{"compound": "orthorhombic germanium monosulfide", "space_group": "Pnma", "method": "HSE06@PBE", "calculated smallest direct gap [eV]": 2.015, "lab value": "smallest direct gap = 1.6 eV (single crystal, room-temperature absorption)"}
{"compound": "hexagonal molybdenum monocarbide", "space_group": "P6₃/mmc", "system": "(101̄0)-oriented surface, thickness t = 12.6 Å", "method": "DFT (PBE)", "density of states within about 0.2 eV of the Fermi level [states/eV per atom]": 0.394}
{"compound": "millerite (NiS)", "space_group": "R3m", "method": "SevenNet-l3i5 (machine-learned potential)", "formation energy [eV/atom]": -0.37, "lab value": "formation enthalpy = -82 kJ/mol (millerite, 298.15 K)"}
{"compound": "NaBi", "space_group": "P4/mmm", "system": "(110) surface, 4.8 Å film", "method": "DFT (PBEsol)", "density of states within about 0.2 eV of the Fermi level [states/eV per atom]": 0.329}
{"compound": "tetragonal B₂AsN", "space_group": "P4̄m2", "method": "DFT (PBE)", "elastic Debye temperature [K]": 914.1}
{"compound": "trigonal indium oxide", "space_group": "P3₁21", "system": "(0001)-oriented surface, thickness t = 7.4 Å", "method": "AM05", "electron affinity [eV]": 5.87, "lab value": "In2O3 (Ia-3): electron affinity = 4.5 eV"}
{"compound": "monoclinic PdNiGeSi", "space_group": "P2₁/m", "system": "(001)-oriented surface, thickness t = 12.0 Å", "method": "DFT (PBEsol)", "calculated band gap [eV]": 0.00}
{"compound": "tetragonal dizirconium silicide", "space_group": "I4/mcm", "system": "Al_Si defect, substituted fraction x = 1/8", "method": "PET-OMat-S (machine-learned potential)", "substitution energy [eV]": 1.32}